DFT results

Compound	Space group	System	Theory	Remark	Result	experiment
Al2Au2CoMnTi2	P-4m2, no. 115	-	PET-OMat-S (machine-learned potential)	-	compression modulus 139 GPa	-
KCd2InS4	I-42m	-	r2SCAN	doubtful: it relaxed to a cell whose proportions differ from the given one's by over 8%; without LO-TO splitting	maximum zone-center phonon frequency (no LO-TO splitting) 329 cm-1	-
CdCr2GeO6	R3, no. 146	-	WC	-	magnetization M 0.60 μ_B/atom	-
MgN4SiY2	I-42m, no. 121	-	r2SCAN	-	crystallographic density D_x 4.146 g/cc; ⟨d_NN⟩ 1.954 Å; a 4.996 Å; lattice parameter c 9.184 Å; average distance from the Y site to its 4 nearest neighbors 2.233 Å	-
MoO6Pb3	C2/m, no. 12	ε_biax = -1% in the (001) plane	PBEsol	-	volume 15.0 Å^3/atom	-
S	P42/mnm, no. 136	-	LDA	doubtful: the k-mesh, or the interpolation on it, may be too coarse	volume 20.4 Å^3/atom	S (Fddd): volume = 25.76 Å³/atom (298 K, diffraction)
C8H32B6CrO2	P21/c, no. 14	at 4.5 gigapascals	r2SCAN+rVV10	not the ground state; doubtful: the run may have ended in a false, metastable or unconverged electronic or spin state	crystallographic density D_x 1.423 g/cc; minimum first-shell distance around Cr 1.725 Å	-
SrAg4Ge3	P4/mmm	-	HSE06	-	calculated VBM–CBM gap 0.00 eV	-
Li3O4V	C2/m, no. 12	same cell size and shape as Li3NbO4	PBEsol	-	Voigt–Reuss–Hill shear modulus 35.37 GPa; VRH Young's modulus 87.02 GPa; ν_H 0.230; longitudinal acoustic velocity (polycrystalline average) 5.740 km/s; polycrystalline transverse sound velocity 3.399 km/s	-
ZrIrAs	P4/nmm	-	HSE06	-	formation energy -0.64 eV per atom	-
Al3As2B2N3	R3m, no. 160	-	mTASK	-	DOS near E_F (about ±0.2 eV) 0.121 states/eV per atom	-
PtTi3	Cmcm, no. 63	-	PBEsol	-	calculated VBM–CBM gap 0.00 eV	PtTi3 (Pm-3n): band gap = 0 eV (a metal, no gap)
La2FeO4	Fmmm	-	CHGNet 0.3.0 (machine-learned potential)	-	compression modulus 130 GPa	-
GdRu2Si2	I4/mmm	-	PBEsol	-	volume 16.4 Å^3/atom	-
ordered W0.25Mo0.75SSe0.5Te0.5	P3m1, no. 156	P3m1 chemical order, 0% hetero-pairs	r2SCAN+D3(BJ)	-	calculated VBM–CBM gap 0.00 eV	-
In2Pt5Sc	I4/mmm, no. 139	ε_biax = +1.5% in the (001) plane	PET-OMAD-S (machine-learned potential)	-	E_strain 4.100 meV/atom; average in-plane stress (σ_xx + σ_yy)/2 (tensile > 0) 2.537 GPa	-
InPbTe2	P4/mmm	-	PBEsol	doubtful	Fermi velocity averaged over the Fermi surface 5.657 10⁵ m/s	-
Al3Co2Ru	P4/mmm, no. 123	-	r2SCAN	-	volume 12.1 Å^3/atom	-
F	I-43m, no. 217	-	rev-vdW-DF2	-	volume 21.1 Å^3/atom	-
PbPd6Bi	P4/mmm	-	PBEsol	-	volume 16.6 Å^3/atom	-
titanite-type CaGe2O5	C2/c	at 16 GPa	HSE06	-	calculated VBM–CBM gap 5.52 eV	-
Ni2Au3CuSn6	P-31m	-	HLE17	-	calculated VBM–CBM gap 0.00 eV	-
As3Mo2	C2/m, no. 12	+1.6% biaxial strain parallel to (001), zero out-of-plane strain	r2SCAN+SOC	-	DOS near E_F (about ±0.2 eV) 0.394 states/eV per atom	-
In2Sn5	R-3m	-	LAK	-	calculated VBM–CBM gap 0.00 eV	-
O10Sr4Zr3	I4/mmm, no. 139	-	r2SCAN	-	reciprocal of the direction-averaged inverse hole effective mass 1.388 m0	-
BaO6V4	P4/mmm, no. 123	-	r2SCAN	-	DOS near E_F (about ±0.4 eV) 0.377 states/eV per atom	-
BaBiFSe2	P4/nmm, no. 129	-	WC	-	strong-absorption edge at α = 10 × 10⁴ cm⁻¹ 0.874 eV; reflectance at 589 nm 51.06 %; n(589 nm) 2.613; k at 589 nm 2.881; n(193 nm) 1.852; k at 193 nm 1.375	-
Fe3Sn	P63/mmc, no. 194	-0.5% uniaxial deformation along [1-100]	PBEsol	-	magnetization M 1.64 μ_B/atom	Fe3Sn (P63/mmc): net moment = 1.7 μB/atom (at 2 K, by SQUID magnetometry, on a single crystal)
Nb3W	Immm	-	PBEsol	without LO-TO splitting	maximum zone-center phonon frequency (no LO-TO splitting) 240 cm-1	-
CuPd2Pt2	Cmcm, no. 63	-	r2SCAN	-	formation energy -0.07 eV per atom	-
Ba2Ag4Sn3As	P-4m2	-	LAK	-	DOS near E_F (about ±0.2 eV) 0.408 states/eV per atom	-
Hf3V2Se9Te	P3m1	-	HSE06	-	magnetization M 0.17 μ_B/atom	-